DFT results

According to PBEsol, monoclinic BiAlB2O6 [C2] (+1.12% shear deformation between [100] and [010]) (remark: doubtful) has a reciprocal of the direction-averaged inverse hole effective mass of 2.017 m₀.
At the PBEsol level, trigonal CaNa2Se2 [P-3m1] (at the lattice parameters of CaAg2Se2) shows a reciprocal of the direction-averaged inverse hole effective mass of 1.057 m₀.
At the r2SCAN level, monoclinic Mg2ZrSnN4 [P2/m] shows a reciprocal of the direction-averaged inverse hole effective mass of 0.768 m₀.
As measured, unstrained BiFeO3 (rhombohedrally distorted perovskite, R3c) has an ordered moment of 4.11 μB (single crystal, for Fe). At the PBEsol level, rhombohedral BiFeO3 [R3c] (-1% biaxial strain in the (11-20) plane) shows a reciprocal of the direction-averaged inverse hole effective mass of 3.016 m₀, a maximum site-projected spin moment of 3.502 μ_B, an energy relative to the unstrained structure of 1.210 meV/atom and an average in-plane normal stress (+ tensile, − compressive) of -1.620 GPa.
At the r2SCAN level, rhombohedral LuBiC3N6 [R3] (-1% equibiaxial strain in (0001)) (remark: doubtful) shows a reciprocal of the direction-averaged inverse hole effective mass of 1.941 m₀.
At the PBEsol level, trigonal MgMnTeO6 [P312] (at a pressure of 4 GPa) (remark: not the ground state) shows a reciprocal of the direction-averaged inverse hole effective mass of 2.857 m₀, a maximum site-projected spin moment of 2.632 μ_B, a magnetocrystalline anisotropy energy (positive for an easy axis) of 0.014 meV/atom, a Ku of 0.217 MJ/m³ and a mL (most magnetic element) of -0.020 μ_B.
At the PBEsol level, KAgO2 [Pmmm] shows a reciprocal of the direction-averaged inverse hole effective mass of 1.618 m₀.
At the PBEsol level, orthorhombic Ca10SeSTe8 [C222] (remark: doubtful) shows a reciprocal of the direction-averaged inverse hole effective mass of 1.293 m₀.
According to r²SCAN+D3(BJ), monoclinic In3Al3S2Te4 [Cm] (at the lattice parameters of In3Ga3S2Te4) (remark: doubtful) has a reciprocal of the direction-averaged inverse hole effective mass of 0.711 m₀.
At the r2SCAN level, Ag2TaPO6 [C2/m] (remark: doubtful) shows a reciprocal of the direction-averaged inverse hole effective mass of 8.753 m₀.
At the r²SCAN+D3(BJ)-ATM level, orthorhombic La4PtO8 [Cmmm] (at a pressure of 3 GPa) (remark: doubtful) shows a reciprocal of the direction-averaged inverse hole effective mass of 8.346 m₀.
According to optPBE-vdW, PbCdF4 [C2/m] (on the lattice of PbCuF4) has a reciprocal of the direction-averaged inverse hole effective mass of 4.103 m₀.
According to PBEsol, monoclinic Sr2YBiO2Te3 [Cm] (-2.4% equibiaxial strain in (001)) has a reciprocal of the direction-averaged inverse hole effective mass of 0.501 m₀, an energy relative to the unstrained structure of 8.918 meV/atom and an average in-plane normal stress (+ tensile, − compressive) of -2.253 GPa.
According to r2SCAN, orthorhombic CdHg2ZnS4 [Ama2] has a reciprocal of the direction-averaged inverse hole effective mass of 0.238 m₀ and a configurational energy (I-42m ordering taken as zero) of 16.25 meV/atom.
According to PBEsol, rhombohedral Cd2Zn5S5Se2 [R3m] has a reciprocal of the direction-averaged inverse hole effective mass of 0.305 m₀.
At the PBEsol level, B1 rubidium fluoride (remark: doubtful) shows a reciprocal of the direction-averaged inverse hole effective mass of 2.721 m₀.
At the r2SCAN level, trigonal KNaZnCdSbP [P3m1] shows a reciprocal of the direction-averaged inverse hole effective mass of 0.149 m₀ and a 50th-percentile optical transition energy of 3.412 eV.
According to WC, hexagonal lanthana [P-3m1] (uniaxially strained by -1% along [11-20]) has a reciprocal of the direction-averaged inverse hole effective mass of 1.437 m₀.
According to PBEsol, orthorhombic Mg3VO4 [Cmmm] (remark: doubtful) has a reciprocal of the direction-averaged inverse hole effective mass of 2.295 m₀.
At the r2SCAN level, triclinic GaAlSTeSe [P1] (-1.5% (100) biaxial strain, out-of-plane dimension fixed) shows a reciprocal of the direction-averaged inverse hole effective mass of 0.591 m₀, a 50th-percentile optical transition energy of 5.537 eV, an energy relative to the unstrained structure of 3.541 meV/atom and an average in-plane normal stress (+ tensile, − compressive) of -1.373 GPa.
According to SCAN+rVV10, tetragonal Ca4AsSe2Cl [I4/mmm] (remark: doubtful) has a reciprocal of the direction-averaged inverse hole effective mass of 0.599 m₀.
According to PBEsol, orthorhombic MnGaSi [Pnma] (remark: doubtful: the gap is so narrow that the bands may be inverted) has a reciprocal of the direction-averaged inverse hole effective mass of 1.105 m₀.
At the r2SCAN level, monoclinic PbZnTe2 [C2/m] shows a reciprocal of the direction-averaged inverse hole effective mass of 0.600 m₀.
According to r²SCAN+rVV10, PbHg4SeTe4 [Imm2] has a reciprocal of the direction-averaged inverse hole effective mass of 2.358 m₀.
According to r2SCAN, rhombohedral Pb7S2SeTe4 [R3m] has a reciprocal of the direction-averaged inverse hole effective mass of 0.185 m₀.
At the r²SCAN+D3(BJ) level, orthorhombic BeCu2SiS4 [Ama2] shows a reciprocal of the direction-averaged inverse hole effective mass of 0.948 m₀ and a configurational energy (I-42m ordering taken as zero) of -0.654 meV/atom.
At the GLLB-SC level, tetragonal LiZnCdGaSe4 [I-4] (+1.5% equibiaxial strain in (110)) shows a reciprocal of the direction-averaged inverse hole effective mass of 0.436 m₀.
According to LDA, rhombohedral C3H12AlN [R3m] (+1.2% equibiaxial strain in (11-20)) (remark: doubtful) has a reciprocal of the direction-averaged inverse hole effective mass of 3.090 m₀.
According to WC, tetragonal CuGaCl4 [I-4] (remark: doubtful) has a reciprocal of the direction-averaged inverse hole effective mass of 4.342 m₀.
According to HSEsol, tetragonal Ta4Ru2NiPdSn4 [I-4] (remark: doubtful) has a reciprocal of the direction-averaged inverse hole effective mass of 0.550 m₀.
According to HSE06+D3, SeS [P1] (+3% biaxial strain in the (001) plane) (remark: doubtful) has a reciprocal of the direction-averaged inverse hole effective mass of 0.901 m₀.
At the PBEsol level, tetragonal Li2CP2 [I4/mmm] (remark: doubtful) shows a reciprocal of the direction-averaged inverse hole effective mass of 0.290 m₀.